Computed values

r2SCAN meta-GGA run on MgVCo2 [#123] finished: net magnetic moment μ = 0.3 μB per atom
HSE06 hybrid DFT run on Au2AgCuIn2 [#115] finished: electronic density of states near the Fermi level (within about 0.4 eV) = 0.323 states/eV per atom
vdW-DF2 run on NaRhSe2 [#166], neutral Rh_Na, pure-element reservoirs, 28-atom supercell (remark: doubtful: it includes the strain energy of another functional's geometry) finished: defect formation energy = 2.6 eV
sX-LDA run on InSn2, slab cut parallel to the (001) plane, thickness ≈ 7 Å, Pb substituted for the outermost Sn finished: calculated band-gap energy = 0.0 eV
BEEF-vdW run on NiTiO3 [#161], As_O, substituted fraction x = 1/24 (remark: not the ground state; doubtful: it includes the strain energy of another functional's geometry) finished: substitution energy = 6.1 eV
DFT (PBEsol) run on (110) Hg2SSe surface [#122], 6.4 Å slab finished: conduction band minimum below the vacuum level = 4.6 eV
RPA@r²SCAN run on Na5LiO6 [R32] (remark: doubtful: it includes the strain energy of another functional's geometry) finished: mixing energy relative to LiO and NaO in the P-6m2 structure = 63.00 meV/atom
r2SCAN meta-GGA run on AgAl [#123] finished: cell volume per atom = 17 Å3/atom; vs experiment: AgAl (R-3m): volume = 17.18 Å³/atom (diffraction)